Q: What does HSE06 give for PbInF7 (#4)?
A: The calculated band-gap energy is 3.4 eV.

Task: estimate the DD-r2SCANH with spin-orbit coupling result for Li3OI (#63).
Answer: calculated band-gap energy 5.1 eV

Task: estimate the r2SCAN+rVV10 result for BaIrP (P213).
Answer: calculated band-gap energy 0.0 eV

Task: estimate the HSE06 result for LaSeF (P63/mmc).
Answer: calculated band-gap energy 2.6 eV
Experiment gives LaSeF (P63/mmc) a band gap of 2.81 eV (powder, diffuse reflectance).

Q: What does DD-r2SCANH give for Al4B6O15 (R3)?
A: The calculated band-gap energy is 10.1 eV.

Q: What does DD-r2SCANH with spin-orbit coupling give for Tl2ZnSe4 (#1)?
A: The calculated band-gap energy is 1.0 eV.

Task: estimate the G0W0 with spin-orbit coupling result for CdZn4Cl10 (#166).
Answer: calculated band-gap energy 6.3 eV

Task: estimate the HSE06 result for SrCuSb (#194).
Answer: calculated band-gap energy 0.4 eV

Task: estimate the HSE06 result for BaTa2O6 (#162).
Answer: calculated band-gap energy 6.0 eV
In experiments on BaTa2O6 (orthorhombic), the band gap is 4.1 eV.

Task: estimate the r²SCAN result for SmPdP (#194) (remark: 4f levels left out).
Answer: calculated band-gap energy 0.0 eV

Task: estimate the HSE06 result for NaInBr2 (#166).
Answer: calculated band-gap energy 2.9 eV

Task: estimate the HSE06 result for Cd3O2Cl2 (#14).
Answer: calculated band-gap energy 2.6 eV

Q: What does HSE06 give for Cs2AgSbCl6 (#166)?
A: The calculated band-gap energy is 2.8 eV.

Q: What does r²SCAN give for YbPt2Si2 (#139)?
A: The calculated band-gap energy is 0.0 eV.

Q: What does GW (G0W0@r2SCAN) give for M'-type YTaO4?
A: The calculated band-gap energy is 6.3 eV.
Measurements on it find an optical gap of 5.1 eV (at an unstated temperature, from absorption and luminescence, on a powder).

Q: What does DD-RSH-CAM with spin-orbit coupling give for SrHF (#131)?
A: The calculated band-gap energy is 6.8 eV.

Task: estimate the HSE06 result for CsI2Br (#62).
Answer: calculated band-gap energy 2.8 eV

Task: estimate the r²SCAN result for NbNiB (Cmcm).
Answer: calculated band-gap energy 0.0 eV

Task: estimate the HSE06 result for K2BeH4 (#11).
Answer: calculated band-gap energy 5.8 eV

Task: estimate the HSE06 result for SrO2 (Immm).
Answer: calculated band-gap energy 4.2 eV

Q: What does DD-r2SCANH give for corundum (Al2O3)?
A: The calculated band-gap energy is 10.2 eV.
Experiment gives Al2O3 (R-3c) a band gap of 8.8 eV (α, 300 K).

Q: What does r²SCAN give for Si2O(BO3)2 (#147)?
A: The calculated band-gap energy is 6.5 eV.

Q: What does HSE06 give for Rb4H3Cl (#229)?
A: The calculated band-gap energy is 3.9 eV.

Task: estimate the r²SCAN result for La3Ni4 (#166).
Answer: calculated band-gap energy 0.0 eV

Q: What does HSE06 give for Zn3S2F2 (#119)?
A: The calculated band-gap energy is 3.6 eV.

Q: What does HSE06 give for YBi2O4Cl (#123)?
A: The calculated band-gap energy is 2.4 eV.
Measurements on it find an optical gap of 2.5 eV (from a Tauc plot that assumes an indirect gap, at an unstated temperature, by diffuse reflectance, on a powder).

Q: What does r2SCAN+rVV10 give for Cs2ThB6O12 (#148)?
A: The calculated band-gap energy is 6.0 eV.

Q: What does vdW-DF-cx give for Tl2WSe4 (#21)?
A: The calculated band-gap energy is 0.7 eV.

Q: What does HSE06+D3 give for Bi2Hg5Si4F36 (#164)?
A: The calculated band-gap energy is 3.7 eV.

Task: estimate the r²SCAN result for PtCdSb (F-43m).
Answer: calculated band-gap energy 0.0 eV

Task: estimate the r2SCAN+rVV10 result for NaCl-type ThS.
Answer: calculated band-gap energy 0.0 eV
In experiments on ThS (Fm-3m), the band gap is 0 eV (a metal, no gap).

Q: What does r²SCAN give for LaScSe3 (Pnma)?
A: The calculated band-gap energy is 1.6 eV.